{"compound": "Al3PAsSb", "space_group": "P3m1, #156", "system": "in the Ga3PAsSb lattice", "method": "PET-MAD-S 1.6 (machine-learned potential)", "softest optical mode frequency at q = 0 (negative if unstable) [cm^-1]": 57.42}
{"compound": "TaNbTiN3", "space_group": "P-62c", "method": "LDA", "remark": "doubtful: it includes the strain energy of another functional's geometry", "ΔE vs. P-6 order [meV atom⁻¹]": -11.35}
{"compound": "Sc2Ge2Te5", "space_group": "P-3m1", "method": "B3LYP", "calculated VBM–CBM gap [eV]": 1.54}
{"compound": "BaSnGe3O9", "space_group": "P-6c2, #188", "method": "rigid-ion Morse (force field)", "average volume per atom [Å³/atom]": 16.0, "expt.": "volume 15.04 Å³/atom (diffraction)"}